Simulation summary

We ran GFN1-xTB (tight binding) on BN (space group Fmm2) (+1% uniaxial strain along [010]) and found that its elastic strain energy is 0.030 meV/atom and its tension-positive uniaxial stress is 0.097 GPa.
When Hf2VPtSi4 (space group Pm) (+1% uniaxial strain along [100]) is calculated with GGA-PBEsol, the cell volume per atom is 16 A^3/atom.
We ran GGA-PBE on Nb3AlN4 (space group Pm-3m) and found that its calculated band gap Eg is 0.0 eV.
We ran MACE-MPA-0 (machine-learned potential) on hexagonal PbMnS3 (space group P63mc) and found that its softest optical mode frequency at q = 0 (negative if unstable) is -87.13 cm⁻¹.
We ran PET-OMAD-S+D3(BJ) (machine-learned potential) on α-cristobalite-like carbon dioxide and found that its cell volume per atom is 7 A^3/atom. As measured, CO2 (Pa-3) has a volume of 14.82 Å³/atom (150 K, diffraction).
When trigonal CaBe2As2 (space group P-3m1) is calculated with GLLB-SC, the calculated band gap Eg is 1.4 eV.
We ran GFN1-xTB (tight binding) on monoclinic Ga6PAs5 (space group Cm) (-2.25% isotropic strain within the (001) plane) and found that its cell volume per atom is 23 A^3/atom.
We ran GGA-PBEsol on InMnH3 (space group R3m) and found that its softest optical mode frequency at q = 0 (negative if unstable) is 92.26 cm⁻¹.
We ran HSE on a sheet of BiSbSe3 (+1% biaxial strain in its plane) and found that its calculated smallest direct gap is 1.458 eV.
When tetragonal NaMgAs (space group P4/nmm) is calculated with GGA-PBE, the cell volume per atom is 24 A^3/atom. When NaMgAs (P4/nmm) is measured, the volume is 23.26 Å³/atom (diffraction).
When Si5C7 (space group Amm2) is calculated with DFT-LDA (remark: doubtful), the D(E) averaged from about 0.4 eV below to about 0.4 eV above EF is 0.172 states/eV per atom.
When Nb (space group Fm-3m) is calculated with PW91, the D(E) averaged from about 0.2 eV below to about 0.2 eV above EF is 1.478 states/eV per atom and the avg. Fermi velocity vF is 5.214 10⁵ m/s.
When monoclinic ordered Ge0.5Si2.5N4 (space group Pm) is calculated with GGA-PBEsol, the ΔEf is -1.2 eV atom⁻¹.
When Zr3N2O3 (space group Cmc21) is calculated with GGA-PBEsol, the ρ is 5.128 g/cm3, the mean nearest-neighbor separation is 2.071 Å, the a is 3.952 Å, the lattice constant b is 10.69 Å, the lattice parameter c is 10.72 Å and the average Zr-site bond length (first coordination sphere) is 2.129 Å.
When tetragonal ordered EuS0.5Te0.5 (space group P4/mmm) (+1% uniaxial deformation along [001]) is calculated with GGA-PBE, the average transverse strain is -0.080 %.
We ran GGA-PBE on trigonal TaCrMoC3 (space group P3m1) (+2% isotropic strain within the (0001) plane) and found that its a is 3.155 Å, its lattice parameter c is 7.213 Å, its ρ is 9.744 g/cm3, its mean nearest-neighbor separation is 2.160 Å, its minimum first-shell distance around Mo is 2.194 Å and its distance from Mo to its farthest first-shell neighbor is 2.219 Å.